Simulation summary

Cu2ScGaO4 (P-3m1, no. 164) by LDA → hole conductivity effective mass (directional harmonic mean) 0.983 mₑ
LiInSe2 (P-4m2, no. 115) by r2SCAN → formation energy per atom -1.05 eV/atom
CoPt2Ni3 (Cm, no. 8), +1.6% isotropic strain within the (100) plane by PBEsol → first-shell Pt bond distance (max.) 2.703 angstrom, perpendicular strain ε_⊥ along the (100) normal -1.986 %
PtPd4 (R-3m, no. 166), uniaxial strain ε = +1% along [0001] by r2SCAN → D(E) averaged from about 0.2 eV below to about 0.2 eV above E_F 1.855 states/eV per atom
ordered Ta0.25Nb0.75C (C2/m, no. 12) by r2SCAN → average of the 6 shortest interatomic distances from the C site 2.239 angstrom
Mg2TiZrO6 (R3) by rigid-ion Morse (force field) → lowest zone-center optical phonon frequency (negative if imaginary) 207.3 1/cm
CuPTe2 (R-3m, no. 166) by PBEsol → D(E) averaged from about 0.2 eV below to about 0.2 eV above E_F 0.363 states/eV per atom
MoO3 (Cmcm) by rev-vdW-DF2 → formation energy per atom -2.06 eV/atom [lab value: MoO3 (molybdite, Pnma): formation enthalpy -745.2 kJ/mol, or -1.931 eV/atom (298 K)]
VReSe4, 2D form, lattice fixed to that of VReS4 by LDA → hole conductivity effective mass (directional harmonic mean) 1.146 mₑ
RhTe (P63/mmc) by PBE (remark: without LO-TO splitting) → ω_max(Γ) 179 1/cm
GeSi2O6 (C222, no. 21), +2.4% isotropic strain within the (100) plane by PBEsol → energy relative to the unstrained structure 8.737 meV per atom, avg. in-plane stress (+ = tension) 3.998 GPa
VNbO4 (Pmmm, no. 47), collinear AFM, moments changing sign from one (001) plane to the next by PBE → total magnetic moment per atom 0.06 μB per atom
MgZnO2 (Pmn21), -2% biaxial strain in the (001) plane by rigid-ion Morse (force field) → atomic volume 11.7 Å^3/atom
Al6N5As (Cm, no. 8) by PBEsol → formation energy per atom -1.12 eV/atom
GaAl7As8 (P-4m2), +2% biaxial strain in the (001) plane by PET-OMat-S+D3(BJ) (machine-learned potential) → atomic volume 23.2 Å^3/atom
LiNbO3-type ZnTiO3, uniaxial strain ε = +1% along [1-100] by PET-OMAD-S (machine-learned potential) → energy relative to the unstrained structure 0.629 meV per atom, tension-positive uniaxial stress 1.978 GPa
Sc4AlGaN6 (C2/m, no. 12), lattice fixed to that of Sc4AlInN6 by LDA → theoretical minimum direct band gap 0.906 eV
Na3Hg (Fm-3m), at 1.5 GPa by PBEsol → theoretical band gap 0.00 eV
Cs6Cr2O5 (Cm, no. 8), uniaxial strain ε = +0.5% along [100] by PBE → unit cell dimension a 7.743 angstrom, unit-cell edge length b 12.27 angstrom, c lattice constant 7.571 angstrom, ρ 4.612 g/cc, average nearest-neighbor distance 2.394 angstrom, shortest center-to-vertex distance in the Cr coordination polyhedron 1.786 angstrom
Cu5CoSn2 (Pmm2, no. 25) by MACE-MPA-0 (machine-learned potential) → lowest zone-center optical phonon frequency (negative if imaginary) 79.68 1/cm
CoAl3 (P4/mmm, no. 123) by PBE (remark: without LO-TO splitting) → ω_max(Γ) 307 1/cm
ordered GaSe0.5S0.5, 2D form by r2SCAN → mean in-plane stiffness (2D Young's modulus) 82.48 N/m
LiTaO3 (P4/mbm) by SevenNet-0 (machine-learned potential) → atomic volume 11.6 Å^3/atom [lab value: LiTaO3 (R3c): volume 10.56 Å³/atom (diffraction)]
InAl2BSb4 (R3m) by r2SCAN+D3(BJ)-ATM (remark: doubtful) → D(E) averaged from about 0.2 eV below to about 0.2 eV above E_F 0.052 states/eV per atom
HfVO4 (P2_1/c, no. 14) by PBEsol → ρ 7.399 g/cc, average nearest-neighbor distance 1.937 angstrom, unit cell dimension a 5.522 angstrom, unit-cell edge length b 4.692 angstrom, c lattice constant 5.542 angstrom, conventional-cell β 113.4 deg
ordered Sn0.75Ge0.25O2 (C2/m, no. 12), +3% isotropic strain within the (010) plane by LDA → theoretical band gap 0.45 eV
Au (Fm-3m, no. 225) by LDA → c44 37.49 GPa [lab value: C44 41.5 GPa (fcc, single crystal, 298 K)]
AlB3N4 (Imm2, no. 44), at 2 GPa by PBE+D3(BJ) → atomic volume 9.3 Å^3/atom
LaYO3 (P3m1, no. 156), [1-100] axis strained by +2.4%, remaining dimensions unchanged by SevenNet-0 (machine-learned potential) → energy relative to the unstrained structure 4.977 meV per atom, tension-positive uniaxial stress 4.189 GPa
fcc Pd by PBE → D(E) averaged from about 0.2 eV below to about 0.2 eV above E_F 2.228 states/eV per atom, average electron speed at the Fermi level 2.757 10⁵ m/s, Voigt–Reuss–Hill shear modulus 43.20 GPa, Hill-averaged Young's modulus 119.4 GPa, c11 199.8 GPa, c12 152.7 GPa [lab value: shear modulus 44.1 GPa (polycrystal, 293 K), Young's modulus 115 GPa (fcc, 293 K, static), C11 234 GPa, C12 176.1 GPa (fcc)]
ordered Sr0.5Ca0.5F2 (R-3m, no. 166), +3% (0001) biaxial strain, out-of-plane dimension fixed by PBEsol → average nearest-neighbor distance 2.410 angstrom, shortest center-to-vertex distance in the Ca coordination polyhedron 2.345 angstrom, first-shell Ca bond distance (max.) 2.462 angstrom
W2NbCN2 (Pm, no. 6) by r2SCAN → mean first-shell distance at the W site 2.093 angstrom